Calculated properties

Formula  Symmetry  Method  Formation energy [eV/atom]  lab value
C₂CoLu  Amm2, orthorhombic  vdW-DF2  -0.29  -
CrO₆Sc₃  R-3, rhombohedral  optB86b-vdW  -3.36  -
FeB-type PtY  -  optB86b-vdW  -1.29  formation enthalpy = -208 kJ/mol (powder, direct synthesis calorimetry at 1473 K)
RbSb  P2₁2₁2₁, orthorhombic  PBE0  -0.51  formation enthalpy = -100 kJ/mol (298.15 K, National Bureau of Standards selected value)